DFT results

## orthorhombic NiSi (Pmmn)
DFT-r2SCAN results
atomic volume: 11.3 Å³ per atom
experiment: NiSi (Pnma): volume = 12.09 Å³/atom (diffraction)

## orthorhombic Si3C2Ge (Pmm2), -0.8% biaxial strain in the (010) plane
PET-OMat-S (machine-learned potential) results
atomic volume: 13.4 Å³ per atom

## corundum-type Rh2O3, -1.5% biaxial strain in the (10-10) plane
DFT-PBE results
atomic volume: 10.7 Å³ per atom

## Ru2Ge3 (P-4c2), -0.75% biaxial strain in the (001) plane
DFT-r2SCAN results
atomic volume: 15.1 Å³ per atom
experiment: unstrained Ru2Ge3 (P-4c2): volume = 14.76 Å³/atom (diffraction)

## HfTi3Si8 (C222)
DFT (LDA) results
atomic volume: 14.1 Å³ per atom

## orthorhombic NiAl3 (Imm2)
DFT-PBE results
atomic volume: 14.7 Å³ per atom

## trigonal Mg2CdZn3O6 (P3m1), +1.2% biaxial strain in the (11-20) plane
PET-OMat-S (machine-learned potential) results
atomic volume: 10.7 Å³ per atom

## D022 TaAl3
DFT-PBE results
atomic volume: 15.9 Å³ per atom
experiment: volume = 15.75 Å³/atom (293 K, diffraction)

## cubic CuAg3Cl4 (P-43m)
GFN1-xTB (tight binding) results
atomic volume: 25.6 Å³ per atom

## rhombohedral Au4Si3 (R-3m)
PBE+D3 results
remark: doubtful: it relaxed to a cell whose proportions differ from the given one's by over 8%
atomic volume: 18.2 Å³ per atom

## tetragonal Ga5PAs4 (I-4), +1.5% biaxial strain in the (001) plane
GFN1-xTB (tight binding) results
atomic volume: 24.0 Å³ per atom

## cubic K2PbIF6 (Fm-3m)
DFT-r2SCAN results
atomic volume: 24.2 Å³ per atom

## monoclinic BiSb3Te6 (Cm), +3% biaxial strain in the (100) plane
PBE+D3(BJ) results
atomic volume: 32.1 Å³ per atom

## monoclinic VMoSi4 (P2)
DFT-PBE results
atomic volume: 13.2 Å³ per atom

## orthorhombic Ta2Nb3C2N3 (Amm2), +2.4% biaxial strain in the (001) plane
DFT-PBEsol results
atomic volume: 11.3 Å³ per atom

## orthorhombic BeSiN2 (Pna21)
DFT-PBE results
atomic volume: 8.5 Å³ per atom
experiment: volume = 8.36 Å³/atom (diffraction)

## hexagonal Ru2PtNi (P-6m2)
PET-OMat-S (machine-learned potential) results
atomic volume: 13.6 Å³ per atom

## TaNbP2 (Imm2)
DFT-PBEsol results
atomic volume: 15.5 Å³ per atom

## trigonal WMoN2 (P3m1), -0.75% biaxial strain in the (11-20) plane
AM05 results
atomic volume: 11.5 Å³ per atom

## orthorhombic AlNbO4 (Imm2), +3% biaxial strain in the (001) plane
PET-MAD-S 1.6 (machine-learned potential) results
atomic volume: 16.8 Å³ per atom

## monoclinic YGaAl2N4 (C2/m), -1% uniaxial strain along [100]
PET-MAD-S 1.6 (machine-learned potential) results
atomic volume: 10.1 Å³ per atom

## rhombohedral HfNbC2 (R-3m)
DFT-PBEsol results
atomic volume: 11.6 Å³ per atom

## orthorhombic NbTiMoN3 (Amm2), -0.8% biaxial strain in the (001) plane
optB88-vdW results
atomic volume: 10.2 Å³ per atom

## Sn3GeO8 (Immm)
DFT-PBE results
atomic volume: 11.9 Å³ per atom